Computed values

Compound & Symmetry & System & Theory & Result & experimental value \\
\hline
tetragonal CaThV2O8 & I-4 & - & r²SCAN+U & formation energy -3.14 eV per atom & - \\
tetragonal Zr2Si2AsSe & P4mm & - & DFT-r2SCAN & magnetic moment 0.00 μB per atom & - \\
rhombohedral MgBeTeS & R3m & temperature: 300 & Boltzmann equation in PET-MAD, on a structure that the potential relaxed and DFT didn't & mean lattice thermal conductivity at 300 K by the Boltzmann equation in a learned potential 26.65 W/(m K); lattice thermal conductivity in its best direction at 300 K by the Boltzmann equation in a learned potential 31.12 W/(m K); lattice thermal conductivity in its worst direction at 300 K by the Boltzmann equation in a learned potential 17.72 W/(m K); ratio of the best direction's lattice thermal conductivity to the worst's at 300 K by the Boltzmann equation in a learned potential 1.76; mean lattice thermal conductivity with one isotope of each element at 300 K by the Boltzmann equation in a learned potential 29.14 W/(m K); mean width of the phonons, as a share of their frequency, at 300 K by the Boltzmann equation in a learned potential 0.61 % & - \\
rhombohedral MgAl2Ti5N9H2 & R3m & - & DFT-r2SCAN & theoretical band gap 0.00 eV & - \\
In2Ga3O6N & P63mc & - & DFT-r2SCAN & density 6.60 g/cm³; energy above competing phases 14 meV/atom; cohesive energy 4.67 eV/atom & - \\
hexagonal La7Pt3 & P63mc & - & DFT-r2SCAN & volume 30.7 Å³ per atom & - \\
orthorhombic Cs2MgHgCdTe4 & I222 & - & r²SCAN+rVV10 & formation energy -0.91 eV per atom & - \\
trigonal BaIr2P2 & P3221 & - & DFT-HSE06 & theoretical least direct gap 0.49 eV & - \\
orthorhombic NaMg2Br5 & Cmcm & - & DFT-HSE06 & magnetic moment 0.00 μB per atom & - \\
tetragonal Pt3Al & P4/mbm & - & DFT-r2SCAN & formation energy -0.74 eV per atom & formation enthalpy = -280 kJ/mol (quoted from the de Boer 1988 and Pretorius 1991 compilations) \\
cubic CuAl4BSe8 & F-43m & - & DFT-r2SCAN & shear modulus 32 GPa; Young's modulus 85 GPa & - \\
NaAgSb2 & C2221 & - & DFT-HSE06 & theoretical band gap 0.53 eV & - \\
orthorhombic Cs2RbBiTe3 & Pnma & - & r²SCAN+rVV10 & lattice thermal conductivity along a at 300 K by the Boltzmann equation in r2SCAN 0.28 W/(m K); lattice thermal conductivity along b at 300 K by the Boltzmann equation in r2SCAN 0.26 W/(m K); lattice thermal conductivity along c at 300 K by the Boltzmann equation in r2SCAN 0.18 W/(m K); free path beyond which half of the heat is carried at 300 K by the Boltzmann equation in r2SCAN 6.2 nm; mean lattice thermal conductivity with one isotope of each element at 300 K by the Boltzmann equation in r2SCAN 0.24 W/(m K); share of the heat-carrying phonons' scattering that is by four-phonon collisions at 300 K by the Boltzmann equation in r2SCAN 13.0 % & - \\
Hf2BAs & P63/mmc & - & DFT-r2SCAN & density 10.91 g/cm³; energy above competing phases 79 meV/atom; cohesive energy 6.41 eV/atom; states at Fermi level 0.27 per eV per atom & - \\
chalcopyrite CuBSe2 & I-42d & - & DFT-HSE06 & formation energy -0.24 eV per atom & - \\
CsBi & P21/c & - & r²SCAN+rVV10 & shear modulus 5 GPa; Young's modulus 13 GPa & - \\
Rb2NaBiF6 & P21/c & compare: mixture & LDA against the same mixture relaxed again & energy in LDA above the mixture of its competing phases 24 meV per atom & - \\
HfZr7O12S4 & P21 & - & DFT-HSE06 & theoretical least direct gap 2.09 eV & - \\
hexagonal CsScO(CO3) & P-62m & (10-10) surface plane & r²SCAN+rVV10 & surface energy 0.66 J/m² & - \\
rhombohedral CsLiSi2Te3 & R3c & - & DFT-r2SCAN & volume 35.8 Å³ per atom & - \\
C54-TiSi2 & - & - & DFT-r2SCAN & root-mean-square Fermi velocity 6.53 10⁵ m/s; plasma frequency along a 5.46 eV; plasma frequency along b 5.41 eV; plasma frequency along c 5.12 eV & - \\
triclinic LiMoO2 & P-1 & temperature: 900, bands: hse06, carriers: holes, doping: 19 & AMSET without the carriers' screening of phonons (r²SCAN's bands fitted to HSE06's, with spin-orbit coupling) & mobility of holes at 900 K by AMSET 1 cm²/(V s); mobility of holes at 900 K by AMSET along the second-best axis 0.0 cm²/(V s); share of polar phonons in the pure crystal's scattering of holes at 900 K 93 %; rate at which polar phonons scatter holes in the pure crystal at 900 K 522.6 per ps; mobility with 10¹⁹ holes per cm³ at 900 K by AMSET 1 cm²/(V s); conductivity with 10¹⁹ holes per cm³ at 900 K by AMSET 1 S/cm & - \\
triclinic BaSr2Ge3O9 & P-1 & - & Boltzmann equation in the hybrid HSE06 & share of the lattice thermal conductivity that is tunnelling between modes at 300 K by the Boltzmann equation in HSE06 24.24 %; ratio of the lattice thermal conductivity in HSE06 at 300 K in the best direction to that in the worst 1.4; lattice thermal conductivity in HSE06 at 300 K in the worst direction 1.18 W/(m K); mean width of the phonons, as a share of their frequency, in HSE06 at 300 K 3.0 %; mean lattice thermal conductivity at 300 K by the Boltzmann equation in HSE06 1.41 W/(m K) & - \\
trigonal TiAl4C4 & P-3m1 & - & DFT-r2SCAN & bulk modulus 188 GPa & - \\
tetragonal BaSe3 & P-421m & - & r²SCAN+rVV10 & magnetic moment 0.00 μB per atom & - \\
monoclinic CdSn2TeO8 & C2/c & - & DFT-r2SCAN & shear modulus 70 GPa; Young's modulus 185 GPa & - \\
monoclinic KSi2As3 & C2/c & - & DFT-r2SCAN & bulk modulus 38 GPa & - \\
monoclinic TiO(SeO3) & Pc & - & r²SCAN+rVV10 & bulk modulus 52 GPa & - \\
Ga2SeS2 & Imm2 & - & r²SCANh & theoretical band gap 1.74 eV & - \\
monoclinic TcGa2Sn & P21/c & - & r²SCAN+rVV10 & rise of the highest Raman-active line for 1% of linear compression 16.9 cm⁻¹ & - \\
trigonal RaThAuHgPb2 & P3m1 & - & DFT-r2SCAN & magnetic moment 0.00 μB per atom & - \\
orthorhombic KBeAlAsP & Imm2 & - & r²SCAN+rVV10 & shear modulus 26 GPa; Young's modulus 66 GPa & - \\